{"formula": "orthorhombic Hg₂Sn₂AsSb₃", "sg": "Fmm2", "xc": "PBEsol+D3(BJ)", "remark": "doubtful: it includes the strain energy of another functional's geometry", "total energy with respect to the C2-ordered phase [meV per atom]": 13.31}
{"formula": "orthorhombic VCrB₂", "sg": "Amm2", "case": "biaxially strained by +1.5% in the (001) plane", "xc": "PET-OMAD-S (machine-learned potential)", "mean atomic volume [Å3/atom]": 8.7}
{"formula": "Mo2S2SeTe", "case": "sheet, +2.4% biaxial strain in its plane", "xc": "MGGAC", "computed lowest direct bandgap [eV]": 1.311}
{"formula": "AgCu6In", "sg": "P-6m2", "xc": "PET-OMat-S (machine-learned potential)", "incompressibility [GPa]": 119}
{"formula": "tetragonal CaScIn₆", "sg": "P4/mmm", "xc": "LDA", "remark": "doubtful: it includes the strain energy of another functional's geometry", "ΔHf [eV/atom]": -0.39}
{"formula": "double perovskite tricalcium tungstate", "case": "[100] axis strained uniaxially by +1.2%", "xc": "r2SCAN", "lattice parameter along the a axis [Å]": 5.611, "lattice parameter b [Å]": 5.810, "cell length c [Å]": 9.741, "crystallographic density Dx [g/cm^3]": 5.100, "mean nearest-neighbour distance [Å]": 2.049, "shortest W–neighbor distance in the first coordination shell [Å]": 1.925, "lab value": "Ca3WO6 (P21/c): a = 5.54, b = 5.79 Å (powder XRD, on the paper's own axes)"}
{"formula": "hexagonal W₄AlGeC₂", "sg": "P6̄m2", "xc": "PBEsol", "remark": "without LO-TO splitting", "maximum zone-center phonon frequency (no LO-TO splitting) [cm⁻¹]": 625}
{"formula": "monoclinic Ga₃AlN₃Sb", "sg": "Pm", "xc": "MGGAC", "computed bandgap [eV]": 0.00}
{"formula": "tetragonal ordered Si₀.₇₅Ge₀.₂₅O₂", "sg": "I4̄2m", "xc": "SevenNet-l3i5 (machine-learned potential)", "remark": "doubtful: it includes the strain energy of another functional's geometry", "ΔHf [eV/atom]": -2.24}
{"formula": "Fe4Ni3Mn", "sg": "Pmmm", "xc": "HSE06", "remark": "doubtful: it relaxed to a cell whose proportions differ from the given one's by over 8%", "computed bandgap [eV]": 0.00}
{"formula": "Zn2Cd2SSe2Te", "sg": "Amm2", "xc": "HSE06", "computed lowest direct bandgap [eV]": 1.359, "median photon energy hν for optical transitions [eV]": 6.150}
{"formula": "tetragonal TaNbRe₄Mo₂", "sg": "P4̄m2", "xc": "r2SCAN", "ΔHf [eV/atom]": -0.10}